Simulation summary

* Sr2YInSe5 [Cmc21]: MACE-MPA-0 (machine-learned potential) (remark: without LO-TO splitting) highest Γ-point phonon frequency 251 cm^-1
* AlSi2S6 [No. 21]: MACE-MPA-0 (machine-learned potential) (remark: doubtful: it relaxed to a cell whose proportions differ from the given one's by over 8%; without LO-TO splitting) highest Γ-point phonon frequency 518 cm^-1
* hexagonal close-packed Li: DFT-PBEsol (remark: without LO-TO splitting) highest Γ-point phonon frequency 322 cm^-1
* LaLuGa2O6 [No. 123]: MACE-MPA-0 (machine-learned potential) (remark: without LO-TO splitting) highest Γ-point phonon frequency 763 cm^-1
* Li2PbO2 [No. 15]: SevenNet-l3i5 (machine-learned potential) (remark: doubtful: it relaxed to a cell whose proportions differ from the given one's by over 8%; without LO-TO splitting) highest Γ-point phonon frequency 774 cm^-1
* wurtzite CdSe [No. 186]: AM05 (remark: without LO-TO splitting) highest Γ-point phonon frequency 181 cm^-1
* LaLuNb2O8 [C2]: MACE-MPA-0+D3(BJ) (machine-learned potential) (remark: without LO-TO splitting) highest Γ-point phonon frequency 789 cm^-1
* SrScGeH [P-6m2]: DFT (LDA) (remark: without LO-TO splitting) highest Γ-point phonon frequency 866 cm^-1
* Mg2HfGeO6 [No. 146]: SevenNet-0 (machine-learned potential) (remark: without LO-TO splitting) highest Γ-point phonon frequency 668 cm^-1
* Ba3PbMn4O12 [P-3m1]: PET-OMat-S (machine-learned potential) (remark: not the ground state; without LO-TO splitting) highest Γ-point phonon frequency 654 cm^-1
* MnCrGa2 [No. 225]: DFT (LDA) (remark: without LO-TO splitting) highest Γ-point phonon frequency 268 cm^-1
* NbW [No. 65], +1.5% [010] uniaxial strain, lateral dimensions fixed: DFT-PBE (remark: without LO-TO splitting) highest Γ-point phonon frequency 219 cm^-1
* ZrSiC2 [P3m1], +2% biaxial strain in the (0001) plane: DFT-PBEsol (remark: without LO-TO splitting) highest Γ-point phonon frequency 837 cm^-1
* TiMoCo4 [F-43m]: EAM (force field) (remark: without LO-TO splitting) highest Γ-point phonon frequency 416 cm^-1
* Ge-IV, at a pressure of 1 GPa: SevenNet-0 (machine-learned potential) (remark: without LO-TO splitting) highest Γ-point phonon frequency 191 cm^-1 [experimental value: Ge (Fd-3m): highest zone-centre phonon = 300 cm⁻¹ (at room temperature, by Raman spectroscopy, on intrinsic Ge)]
* CsRbAgInF6 [No. 216]: DFT-PBEsol (remark: without LO-TO splitting) highest Γ-point phonon frequency 497 cm^-1
* KMgP [No. 129]: PET-OMat-S (machine-learned potential) (remark: without LO-TO splitting) highest Γ-point phonon frequency 336 cm^-1
* BaPbCu2O4 [No. 38]: MACE-MPA-0 (machine-learned potential) (remark: without LO-TO splitting) highest Γ-point phonon frequency 547 cm^-1
* InGaSe2 [No. 160], -1% equibiaxial strain in (0001): DFT (LDA) (remark: without LO-TO splitting) highest Γ-point phonon frequency 276 cm^-1
* WTeO6 [No. 123]: PET-OMat-S (machine-learned potential) (remark: without LO-TO splitting) highest Γ-point phonon frequency 895 cm^-1
* Lu3LaB [No. 221]: MACE-MPA-0 (machine-learned potential) (remark: without LO-TO splitting) highest Γ-point phonon frequency 311 cm^-1
* RbNaSe [No. 216]: SCAN (remark: without LO-TO splitting) highest Γ-point phonon frequency 122 cm^-1
* NaHgSb [No. 194]: PET-MAD-S 1.6+D3(BJ) (machine-learned potential) (remark: without LO-TO splitting) highest Γ-point phonon frequency 148 cm^-1
* Ti2Si3C5 [No. 160]: DFT-PBEsol (remark: without LO-TO splitting) highest Γ-point phonon frequency 844 cm^-1
* MgCdS2 [No. 166], -0.75% equibiaxial strain in (0001): DFT-PBE (remark: without LO-TO splitting) highest Γ-point phonon frequency 276 cm^-1
* HfZn2 [No. 227], constrained to the HfW2 lattice: DFT-PBEsol (remark: without LO-TO splitting) highest Γ-point phonon frequency 227 cm^-1
* MoCo [No. 221]: DFT-PBEsol (remark: not the ground state; without LO-TO splitting) highest Γ-point phonon frequency 143 cm^-1
* GeSi3 [No. 6]: SevenNet-l3i5 (machine-learned potential) (remark: without LO-TO splitting) highest Γ-point phonon frequency 444 cm^-1 [experimental value: Si0.75Ge0.25 (diamond-type random alloy, Fd-3m): highest zone-centre phonon = 502 cm⁻¹ (film, 300 K, Raman scattering)]
* GaAs: DFT (LDA) (remark: without LO-TO splitting) highest Γ-point phonon frequency 268 cm^-1 [experimental value: highest zone-centre phonon = 267.5 cm⁻¹ (zone-centre TO phonon)]
* InSb, biaxially strained by +2% in the (111) plane, cell otherwise fixed: PET-OMat-S (machine-learned potential) (remark: without LO-TO splitting) highest Γ-point phonon frequency 155 cm^-1 [experimental value: unstrained InSb (zincblende, F-43m): highest zone-centre phonon = 179.6 cm⁻¹ (300 K, polarized micro-Raman)]
* TaSi3C2Ge2 [No. 156]: PET-MAD-S 1.6 (machine-learned potential) (remark: without LO-TO splitting) highest Γ-point phonon frequency 737 cm^-1
* CuPt-ordered InGaAs2 [R3m], +0.5% biaxial strain in the (0001) plane: PET-OMAD-S (machine-learned potential) (remark: without LO-TO splitting) highest Γ-point phonon frequency 239 cm^-1